DFT results

[PET-OMAD-S (machine-learned potential)] monoclinic Sn4S5SeTe2 in Cm, +3% equibiaxial strain in (010): volume = 26 Å3/atom
[PBEsol] tetragonal TiZrSr2O6 in I4/m: volume = 13 Å3/atom
[PBE+D3] PbCdO2, two-dimensional (2D) nanosheet, +1% in-plane biaxial strain: m_h* (harmonic average over directions) = 0.599 m_0, strain-induced change in total energy = 1.566 meV atom⁻¹, average in-plane stress (tensile positive) = 0.554 N/m
[r²SCAN] orthorhombic Nb2Pd3Se8 in Pbam: length of lattice vector a = 10.99 Å, b lattice parameter = 15.38 Å, cell length c = 3.593 Å, crystallographic density D_x = 6.215 g/cm3, mean nearest-neighbour distance = 2.479 Å
[PBE+U] tetragonal VAuF6 in P42/mcm: formation energy = -2.2 eV per atom
[PBEsol] Y2ScGaN4 in P2/m (remark: without LO-TO splitting): ω_max(Γ) = 616 cm⁻¹
[GW (G0W0@PBE)] hexagonal BiLi3 in P63/mmc, +2.4% axial strain in the [11-20] direction: calculated minimum direct band gap = 1.391 eV
[rVV10] trigonal Ti3WSe5Te3 in P3m1, under 2 GPa: volume = 23 Å3/atom
[PET-OMAD-S (machine-learned potential)] trigonal Al3P2As in P3m1, +1.5% axial strain in the [1-100] direction: volume = 21 Å3/atom
[MEAM (force field)] MnFeNi6 in P4/mmm, -3% biaxial strain in the (001) plane: strain-induced change in total energy = 17.31 meV atom⁻¹, mean in-plane stress σ_∥ (positive = tensile) = -8.649 GPa
[PBEsol0] orthorhombic Al3PAs2 in Imm2, under uniaxial strain of +2% in the [100] direction, other dimensions fixed: calculated minimum direct band gap = 3.070 eV
[HSE06@PBE] orthorhombic ordered W0.75Mo0.25O3 in Pmm2, +2.25% biaxial strain in (001), no Poisson relaxation: calculated electronic band gap = 1.9 eV
[PET-OMat-S (machine-learned potential)] rhombohedral YSc in R-3m: volume = 28 Å3/atom
[PBE] orthorhombic Sn8PtPd in C222: electronic density of states near the Fermi level (within about 0.2 eV) = 0.410 states/eV per atom
[LDA] In2Ga3P5 in R3m: electron effective mass = 0.10 m_0
[rev-vdW-DF2] NbOCl3 in P-421m, +2.4% uniaxial strain along [100]: volume = 23 Å3/atom; vs experimental value: unstrained NbOCl3 (P-421m): volume = 23.43 Å³/atom (diffraction)
[PBE] GaAl3B2N6 in P3m1: length of lattice vector a = 2.979 Å, cell length c = 14.54 Å, crystallographic density D_x = 3.809 g/cm3, mean nearest-neighbour distance = 1.735 Å
[r²SCAN] In3BiSe3Te3, two-dimensional (2D) nanosheet: electron effective mass = 0.52 m_0
[PET-OMat-S (machine-learned potential)] rhombohedral PdPtNa4 in R-3m (remark: without LO-TO splitting): ω_max(Γ) = 171 cm⁻¹
[PBE] LiNbTeO6 in R3 (remark: doubtful): cell length c = 13.60 Å
[PBE] W3Mo2 in I4/mmm: calculated electronic band gap = 0.0 eV
[PBEsol] In2GaAlO6 in Cm, +2% biaxial strain in the (001) plane, other dimensions held: electron effective mass = 0.20 m_0
[PBEsol] trigonal Pd9Pt2Mn in P-3m1: crystallographic density D_x = 13.35 g/cm3, mean nearest-neighbour distance = 2.722 Å, length of lattice vector a = 5.478 Å, cell length c = 6.713 Å, average of the 12 shortest interatomic distances from the Pd site = 2.740 Å
[LDA] NiAs-type CrTe in P63/mmc, -1.2% biaxial strain in the (11-20) plane: electronic density of states near the Fermi level (within about 0.2 eV) = 0.706 states/eV per atom, degree of spin polarisation around E_F = 38.96 %, largest local magnetic moment (spin contribution) = 3.638 μB, strain-induced change in total energy = 2.008 meV atom⁻¹, mean in-plane stress σ_∥ (positive = tensile) = -1.123 GPa; vs experimental value: unstrained CrTe (NiAs type, P63/mmc): ordered moment = 2.45 μB (for Cr)
[PET-MAD-S 1.6 (machine-learned potential)] orthorhombic TaZrGe2 in Pmmm: formation energy = -0.3 eV per atom
[PBE+U] Eu2TmTaO6 in Fm-3m: length of lattice vector a = 8.347 Å
[LDA] rhombohedral GaBAs2 in R3m: wavenumber of the lowest-lying optical phonon at the Brillouin zone centre (negative if imaginary) = 84.40 cm⁻¹
[MACE-MPA-0 (machine-learned potential)] Cu2PbTiO4 in I-4m2: volume = 13 Å3/atom
[PBE+D3(BJ)] cubic GaP in F-43m, fixed GaAs cell: optical birefringence (extraordinary minus ordinary) = 0.000
[PBEsol] A15 Ta3Si in Pm-3n, +3% axial strain in the [110] direction: electronic density of states near the Fermi level (within about 0.2 eV) = 1.069 states/eV per atom
[PBE] TaSiC2 in P3m1: volume = 12 Å3/atom
[LDA] Na5AgF6 in P2/m, +2.4% uniaxial strain along [100], other dimensions held (remark: doubtful): m_h* (harmonic average over directions) = 8.979 m_0